Simulation summary

| Formula | Space group | observed | Method | a-axis lattice constant [Å] | Unit-cell edge length b [Å] | Length of lattice vector c [Å] | Interaxial angle β [deg] |
|---|---|---|---|---|---|---|---|
| CuP<sub>2</sub> | P2<sub>1</sub>/c | a = 5.8, b = 4.806, c = 7.526 Å (X-ray diffraction, on the paper's own axes) | LDA | 5.685 | 4.722 | 7.375 | 112.67 |